Calculated properties

Formula & Space group & Case & Theory & Remark & Result & experiment \\
\hline
Nb5C2N3 & P-6m2 & - & PBEsol & - & computed VBM–CBM gap 0.00 eV & - \\
scandium indium nitride Sc$_3$InN$_4$ & #139 & at 4.5 GPa & PET-OMat-S (machine-learned potential) & without LO-TO splitting & highest-frequency Γ mode without LO–TO splitting 525 cm-1 & - \\
GaCl$_2$Br & #12 & - & HSE06+D3 & without LO-TO splitting & highest-frequency Γ mode without LO–TO splitting 431 cm-1 & - \\
barium copper antimonide BaCu$_4$Sb$_2$ & #65 & - & MACE-MPA-0 (machine-learned potential) & without LO-TO splitting & highest-frequency Γ mode without LO–TO splitting 195 cm-1 & - \\
Ta$_3$Cr intermetallic & #123 & -1% equibiaxial strain in (100) & HSE06 & without LO-TO splitting & highest-frequency Γ mode without LO–TO splitting 276 cm-1 & - \\
SnO (stannous oxide) & #29 & - & r²SCAN+rVV10 & - & cell volume per atom 19.0 Å^3/atom & SnO (P4/nmm): volume 18.13 Å³/atom (296 K, diffraction) \\
Na$_2$GeMoN$_4$ & #82 & +1.6% [001] uniaxial strain & PBEsol & - & static dielectric constant κ 13.1 & - \\
Cs2Sb2STe3 & P1 & - & HSE06 & - & computed minimum vertical band gap 2.186 eV & - \\
Sr$_2$N$_2$H & #15 & - & PBEsol & - & elastic-constant Debye temperature T$_D$ 299.4 K & - \\
TiCd$_2$ intermetallic & #191 & - & PBEsol & - & C12 80.62 GPa; C13 46.20 GPa; C33 166.5 GPa; C44 40.08 GPa; largest local magnetic moment (spin contribution) 0.107 μ_B; direction-averaged Drude plasma frequency 3.759 eV & - \\
α-zinc diphosphide & - & +3% biaxial strain in (001), no Poisson relaxation & r2SCAN & - & static dielectric constant κ 10.3 & unstrained ZnP2 (P21/c): static permittivity 9.1 (along a) \\
titanium molybdenum nitride TiMoN & #129 & - & SG4 & - & lowest zone-centre optic mode frequency (negative when imaginary) 138.1 cm-1 & - \\
AlB2-type zirconium diboride & #191 & - & TM & - & near-Fermi-level density of states (DOS, window half-width ≈ 0.4 eV) 0.107 states/eV per atom & - \\
Au$_5$In intermetallic & #189 & - & MS-B86bl & - & near-Fermi-level density of states (DOS, window half-width ≈ 0.2 eV) 0.286 states/eV per atom & - \\
mercury bismuth antimonide Hg$_4$BiSb$_7$ & #156 & - & r2SCAN & - & cell volume per atom 30.3 Å^3/atom & - \\
RhPd$_5$ intermetallic & #123 & -3% biaxial strain in (100), no Poisson relaxation & r2SCAN & - & avg. NN distance r$_{NN}$ 2.661 Å; smallest first-neighbour distance of palladium 2.650 Å; first-shell Pd bond distance (max.) 2.754 Å & - \\
Nb$_3$V$_2$Cr intermetallic & #65 & +2.4% equibiaxial strain in (001) & rMS-RPBEl & doubtful: it relaxed to a cell whose proportions differ from the given one's by over 8% & near-Fermi-level density of states (DOS, window half-width ≈ 0.2 eV) 1.473 states/eV per atom; elastic strain energy 12.58 meV atom⁻¹; mean in-plane normal stress in the tension-positive convention 5.469 GPa & - \\
Ta$_3$W$_2$ intermetallic & #139 & - & HSE06 & - & cell volume per atom 17.1 Å^3/atom & - \\
potassium tungsten sulfide K$_3$WS$_4$ & #217 & - & LDA & - & cell volume per atom 25.5 Å^3/atom & - \\
Zr$_3$As$_2$O$_3$ & #63 & - & r²SCAN+D3(BJ)-ATM & - & m$_h$* (harmonic average over directions) 0.672 mₑ & - \\
Sr$_2$MnSeO$_6$ & #87 & at the lattice parameters of Sr$_2$MnTeO$_6$ & PBEsol+DMFT & - & largest long-lived d-shell local moment in the paramagnetic state 3.253 μ_B; largest instantaneous d-shell magnetic moment 3.447 μ_B & - \\
strontium platinum oxide SrPtO$_3$ & #63 & - & r2SCAN & without LO-TO splitting & highest-frequency Γ mode without LO–TO splitting 636 cm-1 & - \\
TiAuInGa intermetallic & #47 & - & HSE06 & - & near-Fermi-level density of states (DOS, window half-width ≈ 0.4 eV) 0.406 states/eV per atom; largest normal-mode wavenumber at the simulation cell's Brillouin-zone center 243.7 cm-1; formation energy referenced to the P4/mmm phases of TiAuIn$_2$ and TiAuGa$_2$ 26.31 meV atom⁻¹ & - \\
Ba4Au & Pm-3m & - & PBEsol & - & near-Fermi-level density of states (DOS, window half-width ≈ 0.2 eV) 0.889 states/eV per atom; G$_{Hill}$ 8.71 GPa; E$_{Hill}$ 22.20 GPa; C11 30.50 GPa; C12 9.33 GPa; C44 7.64 GPa & - \\
BaHgAsH & #129 & - & PBEsol & without LO-TO splitting & highest-frequency Γ mode without LO–TO splitting 774 cm-1 & - \\
lead zirconium titanium oxide Pb$_3$ZrTi$_2$O$_9$ & #99 & - & HISS & - & computed minimum vertical band gap 4.346 eV; m$_h$* (harmonic average over directions) 0.519 mₑ & - \\
CuIr$_2$ intermetallic & #164 & - & PBEsol & - & computed VBM–CBM gap 0.00 eV & - \\
chalcopyrite zinc silicon arsenide & - & at 2 GPa & r2SCAN & without LO-TO splitting & highest-frequency Γ mode without LO–TO splitting 407 cm-1 & - \\
Cu2ZnSnS4 & I-4 & +1% uniaxial strain along [001] & HSE12s & - & computed VBM–CBM gap 1.75 eV & - \\
CsIF$_6$ (cesium hexafluoroiodate(V)) & #166 & - & DD-RSH-CAM & - & computed minimum vertical band gap 7.994 eV & - \\
rubidium silver selenide RbAgSe & #194 & - & r²SCAN0 & - & computed VBM–CBM gap 1.96 eV & - \\
ilmenite-type magnesium metatitanate & - & uniaxial [0001] strain of -4.5%, laterally clamped & WC & - & computed VBM–CBM gap 3.52 eV & unstrained MgTiO3 (geikielite, R-3): band gap 3.7 eV \\